Computed values

crystal, symmetry, system, experiment, theory, remark, result
rock-salt rubidium chloride, Fm-3m, -, "a = 6.54 Å, density 2800 kg/m³ (cubic, 298 K)", r2SCAN, -, lattice constant a 6.615 Å; density 2.775 g/cm³; mean distance to the nearest neighbour 3.307 Å; shortest distance between two atoms 3.307 Å
hafnium tantalum nitride HfTaN2, Amm2, -, -, r2SCAN, -, density of states within about 0.4 eV of the Fermi level 0.309 states/eV per atom
silver selenide (100), Cmcm, 6.9 Å thick, -, PBEsol, -, ionization energy 5.2 eV
GeSn3O8, P2/m, "neutral antisite Sn on the Ge sublattice (Sn_{Ge}), 48-atom host supercell, chemical potentials taken from the elemental phases", -, PBEsol, -, formation energy -0.3 eV
Al2GeSiO7 (010), Cm, 7.8 Å thick, -, LDA, doubtful: it includes the strain energy of another functional's geometry, surface energy 1.9 J/m²
Al2Ti intermetallic, Fm-3m, "(111) surface, 14.2 Å thick", -, PBEsol, "doubtful: the cells may differ in a second way, such as a distortion that only some of them made, so their differences needn't come from the stated change", mean distance to the nearest neighbour 2.646 Å; distance between the film's outermost nuclei 10.98 Å; shortest distance between two atoms 2.629 Å
IrO2, P42/mnm, -, "a = 4.498 Å (powder, X-ray diffraction)", PBEsol, -, lattice constant a 4.480 Å; lattice constant c 3.156 Å
CdI2-type iron(II) bromide, P-3m1, "2D slab, 3L", -, LDA, -, magnetic moment 1.3 μB per atom
platinum palladium silicide PtPdSi2, Pmn21, "(100) surface, 7.1 Å thick", -, PBE, -, work function 4.8 eV
Ge2SnN4, R3m, -, -, r2SCAN, -, calculated band gap 1.4 eV
magnesium cadmium oxide MgCd2O3, P-3m1, "neutral Cd monovacancy (V_{Cd}), 24 atoms/cell", -, revPBE+D3(BJ), -, net spin moment of the cell 2 μB; largest spin moment on one atom 0.298 μB
alpha-SnO, P4/nmm, "sheet, 3 layers", -, rev-vdW-DF2, -, cleavage energy 0.4 J/m²
Sb4Se3Te3, C2/m, -, -, PBEsol, -, formation energy -0.2 eV per atom
FeB, Pnma, -, "volume 8.23 Å³/atom (300 K, diffraction)", PBEsol, -, volume 8 Å³ per atom
rutile VO2, P42/mnm, "(100) surface, 6.8 Å film", VO2 (P21/c): work function 4.81 eV, PBEsol, -, work function 5.7 eV
aluminum tantalate (010), Pbcn, 11.3 Å thick, -, PBE, -, calculated smallest direct gap 3.418 eV
tantalum niobium carbide TaNbC2, P-6m2, -, -, LDA, -, volume 13 Å³ per atom
θ-tantalum nitride, -, -, TaN (hexagonal): formation enthalpy -251 kJ/mol (298 K), r2SCAN, doubtful: it includes the strain energy of another functional's geometry, formation energy -1.3 eV per atom
β-tin Si, I41/amd, "(001) surface, 4.0 Å film", "bulk Si (cubic, Fd-3m): band gap 1.11 eV", SCC-DFTB (tight binding), doubtful, calculated band gap 0.0 eV
sodium lithium niobium oxide NaLiNb2O6, R3, -, -, HSE06@PBE, -, calculated band gap 5.1 eV
ZrTa6, R-3, -, -, PET-OMAD-S (machine-learned potential), -, volume 18 Å³ per atom
tin germanide SnGe, R-3m, "(0001) surface, H-terminated 14.1 Å slab", -, LDA, -, calculated band gap 0.0 eV
lithium aluminum gallium oxide Li3Al2GaO6, P31m, -, -, PBE, -, calculated smallest direct gap 1.366 eV
tantalum tungsten sulfide TaWS4, Pmma, "2D slab, 4L", -, PBE+rVV10L, -, work function 5.9 eV